Simulation summary

At the PBEsol level, an ultrathin sheet of ZrSe<sub>2</sub> (zirconium diselenide) shows an ionization potential of 5.53 eV.
According to AM05, ordered HgS<sub>0.5</sub>Te<sub>0.5</sub> (P4/nmm) (P = 3 GPa) has a density of states within about 0.2 eV of the Fermi level of 0.447 states/eV per atom.
According to PBE, Hf<sub>2</sub>LuNaO<sub>6</sub> (Pmm2) (remark: doubtful: it includes the strain energy of another functional's geometry) has a formation energy of -3.19 eV/atom.
At the LDA level, BiMn<sub>2</sub>CuSe<sub>4</sub> (Cm) (remark: doubtful: it includes the strain energy of another functional's geometry) shows a formation energy of -0.08 eV/atom.
At the CHGNet 0.3.0 (machine-learned potential) level, Zr<sub>3</sub>CN<sub>2</sub> (Immm) (-1% [001] uniaxial strain) shows an energy relative to the unstrained cell of 0.656 meV/atom and a uniaxial stress, positive in tension of -1.790 GPa.
According to PBEsol, LaCrGe3 (P63/mmc) (+3% biaxial strain in the (10-10) plane) has a volume of 19.2 Å³/atom. Measurements on unstrained LaCrGe3 (P63/mmc) find a volume of 19.20 Å³/atom (295 K, diffraction).
According to PBEsol, rhombohedral lanthanum aluminate (R-3c) (+1% (11-20) biaxial strain) has an electron effective mass of 0.59 m_e.
According to PBE0@PBE, NaCl-type silver iodide has a calculated band gap of 2.51 eV. In the lab, AgI (cubic) shows a band gap of 2.8 eV.
According to PBE, Mn<sub>3</sub>CdTe<sub>4</sub> (R3m) (+2.4% (0001) biaxial strain, out-of-plane dimension fixed) has a mean distance to the nearest neighbour of 2.800 Å, a shortest distance from Cd to its first shell of neighbours of 2.888 Å and a longest distance from Cd to its first shell of neighbours of 2.899 Å.
At the PBEsol level, ZrS<sub>2</sub> (zirconium disulfide) (Pa-3) shows an energy relative to the P42/nmc structure of 74.47 meV/atom.
At the HSE06@PBE level, CsAuBr3 (I4/mmm, tetragonal) (constrained to the CsAuI3 lattice) shows a calculated band gap of 2.15 eV. Measurements on unstrained CsAuBr3 (distorted perovskite, I4/mmm) find an optical gap of 1.6 eV (optical reflectivity).
At the rev-vdW-DF2 level, CdTeMoO<sub>6</sub> (P-42<sub>1</sub>m) (-1.5% (001) biaxial strain) shows an electron effective mass of 1.56 m_e.